Computed values

1. Y3ScAg6 (Amm2, No. 38): AM05 density of states within about 0.4 eV of the Fermi energy 0.696 states/eV per atom
2. MgZnSe2 (Pna2_1, No. 33): PBEsol volume per atom 24.2 Å³/atom
3. YAuTe2 (R-3m, No. 166): r²SCAN volume per atom 37.3 Å³/atom
4. RbSnS2F (P21/m): evGW0@r2SCAN computed band gap 3.90 eV
5. Na3Ag2AuF6 (C2/m, No. 12), under biaxial strain of -1.6% in the (001) plane: PBEsol (remark: without LO-TO splitting) highest optical phonon frequency at Γ 517 cm-1
6. SrY2O4 (Fd-3m, No. 227): LDA volume per atom 15.9 Å³/atom [expt.: SrY2O4 (Pnma): volume 14.58 Å³/atom (diffraction)]
7. SrO3 (Aea2, No. 41), lattice fixed to that of CaO3: HSE06 computed lowest direct band-gap energy E_dir 4.610 eV
8. Cu5S2SeTe2 (R3m, No. 160): PBEsol formation enthalpy -0.09 eV per atom
9. Cu2VS4 (P-42m, No. 111): HSE06+D3(BJ) density of states within about 0.2 eV of the Fermi energy 0.592 states/eV per atom
10. K2MgSiS4 (I-42m, No. 121): AM05 (remark: without LO-TO splitting) highest optical phonon frequency at Γ 505 cm-1
11. Na8SeO3 (Pm-3m): LDA (remark: doubtful) reciprocal of the direction-averaged inverse hole effective mass 1.775 m_0
12. BaHfSb2O8 (C2/m, No. 12): HLE17 computed band gap 3.17 eV
13. MgZnSSe (R3m): r²SCAN computed lowest direct band-gap energy E_dir 2.541 eV
14. Zr2PdSi2 (Immm, No. 71): SevenNet-0 (machine-learned potential) arithmetic mean of the Voigt and Reuss shear moduli 57.02 GPa, Young's modulus (Voigt–Reuss–Hill average) 152.6 GPa, Voigt-Reuss-Hill Poisson ratio ν_VRH 0.338, longitudinal sound speed in the polycrystalline material 5.903 km/s, v_t (polycrystal) 2.923 km/s, Debye temperature derived from elastic moduli 378.6 K
15. TaTiMo2Si4 (Pm, No. 6): PET-MAD-S 1.6 (machine-learned potential) volume per atom 14.5 Å³/atom
16. Sc3Zr (P4/mmm): PBEsol (remark: doubtful) ρλ product along [001] 11.38 10⁻¹⁶ Ω m²
17. SrPbN2 (I-42d, No. 122): r²SCAN computed lowest direct band-gap energy E_dir 0.599 eV
18. Ag2CuAl3 (Cmmm, No. 65): PET-OMat-S (machine-learned potential) bulk modulus K 90 GPa
19. GeS2 (Ibam, No. 72), lattice fixed to that of SiS2: r2SCAN+D3(BJ) (remark: without LO-TO splitting) highest optical phonon frequency at Γ 474 cm-1
20. Mn2CoIn (P4mm): SCAN total magnetic moment per atom 2.18 μ_B/atom [expt.: Mn2CoIn (F-43m): saturation moment per atom 0.475 μB (polycrystal, 5 K, SQUID)]
21. MgAlInS4 (P222, No. 16): PET-OMat-S (machine-learned potential) formation enthalpy -1.00 eV per atom
22. TiMo2Si2C5 (P3m1, No. 156): r2SCAN+SOC volume per atom 11.8 Å³/atom
23. K2PtCl6-type K2SiH6: PET-OMAD-S (machine-learned potential) (remark: without LO-TO splitting) highest optical phonon frequency at Γ 1738 cm-1 [expt.: highest zone-centre phonon 1739 cm⁻¹ (powder, Raman)]
24. MnFe2Pt (I4/mmm), on the lattice of MnFe2Ni: r²SCAN (remark: doubtful: it relaxed to a cell whose proportions differ from the given one's by over 8%; without LO-TO splitting) highest optical phonon frequency at Γ 338 cm-1
25. VMo (Pm-3m, No. 221): PET-OMAD-S (machine-learned potential) formation enthalpy -0.13 eV per atom
26. Ba3Au2Zn2As4 (P-3m1, No. 164): r2SCAN+D4 volume per atom 26.0 Å³/atom
27. Rh3PtAl4 (Pmmm): N12 density of states within about 0.2 eV of the Fermi energy 0.269 states/eV per atom
28. RbScZnCl6 (P312, No. 149): B1WC computed band gap 5.11 eV
29. CdHg2STe2 (P3m1, No. 156): LDA formation enthalpy -0.27 eV per atom
30. Au3Co2NiO6 (C2/m, No. 12): SevenNet-l3i5 (machine-learned potential) (remark: not the ground state) volume per atom 11.7 Å³/atom
31. Cd2SiSeS3 (P1), on the lattice of Hg2SiSeS3: r²SCAN frequency of the lowest Γ-point optical mode (negative values denote imaginary frequencies) 60.39 cm-1
32. baddeleyite-type TiO2 (P2_1/c, No. 14), sheared by +1.5% between the [100] and [010] axes: DD-r2SCANH computed band gap 3.98 eV [expt.: unstrained TiO2 (phase not stated): band gap 3.0 eV (bulk)]